Simulation summary

Formula, Space group, System, Functional, Remark, Result, experiment
WPdPt, Cmcm, +2.4% (100) biaxial strain, PBEsol, -, min. optical phonon freq. at Γ (imag. as negative) 76.55 cm-1, -
Bi₂OS₂, P4/nmm, -, PET-MAD-S 1.6+D3(BJ) (machine-learned potential), -, min. optical phonon freq. at Γ (imag. as negative) 22.45 cm-1, -
GeSi₂, I4̄m2, "+2.4% [001] uniaxial strain, lateral dimensions fixed", LDA, -, theoretical Eg 0.35 eV, -
Na2BaS2, I4/mmm, -, BEEF-vdW, doubtful, electron band mass 0.66 m₀, -
P₂S₃, Pmn2₁, -, PET-MAD-S 1.6+D3(BJ) (machine-learned potential), -, V/N 24.7 Å^3/atom, -
In₅NP₃As, R3m, -, optB88-vdW, doubtful: it includes the strain energy of another functional's geometry, formation enthalpy -0.06 eV atom⁻¹, -
RuP₄, C222₁, -, HSE06, without LO-TO splitting, maximum zone-center phonon frequency (no LO-TO splitting) 546 cm-1, -
Mg2ZrS2O2, Cm, -, r²SCAN, -, static relative permittivity 12.9, -
Pt₃O₈, R3̄, -, SevenNet-l3i5 (machine-learned potential), without LO-TO splitting, maximum zone-center phonon frequency (no LO-TO splitting) 645 cm-1, -
GaAl₂N₃, I4̄m2, uniaxial strain ε = -4.5% along [001], r²SCAN, -, V/N 10.6 Å^3/atom, -
W2IrNi, P4/mmm, -, PBEsol, -, mean density of states in a window of roughly ±0.2 eV centred on EF 0.585 states/eV per atom; average band velocity magnitude at EF 4.571 10⁵ m/s; VRH shear modulus G 153.3 GPa; polycrystalline Young's modulus (Hill) 397.0 GPa; second-order elastic constant C11 431.1 GPa; second-order elastic constant C12 295.2 GPa, -
Co₃Ge, Pm3̄m, -, HSE06, doubtful, V/N 12.3 Å^3/atom, -
rock-salt VC, Fm-3m, -, PBEsol, -, V/N 8.7 Å^3/atom, volume 9.14 Å³/atom (diffraction)
Au₂N₂C₂SO, Pm, "(001) biaxial strain, ε∥ = +3%, ε⊥ = 0", HSE06+D3, -, avg. NN distance rNN 1.448 angstrom; shortest S–neighbor distance in the first coordination shell 1.555 angstrom; longest S–neighbour distance in the first coordination sphere 1.555 angstrom, -
Heusler HfNi₂Al, -, -, PBEsol, -, electron-phonon resistivity at 300 K 35.4 μΩ-cm, -
CrB₄, Immm, -0.8% (001) biaxial strain, PBEsol, -, V/N 7.2 Å^3/atom, "unstrained CrB4 (Immm): volume 7.48 Å³/atom (293 K, diffraction)"